Computed values

formula  space group  experiment  theory  result
monoclinic manganese(II) thiocyanate  C2/m  ordered moment 4.02 μB (for Mn, at 1.5 K, by neutron diffraction, on a powder)  r2SCAN+rVV10  maximum local moment m_max 3.93 Bohr magnetons; saturation magnetization 0.00 T; FM stabilisation energy against the most favourable competing order -52 meV per magnetic atom
rhombohedral NbLa₆O₁₂  R3̄  -  DFT-PBEsol  maximum local moment m_max 0.14 Bohr magnetons; saturation magnetization 0.04 T; magnitude of the spin polarization at the Fermi level 91 %; FM stabilisation energy against the most favourable competing order 6 meV per magnetic atom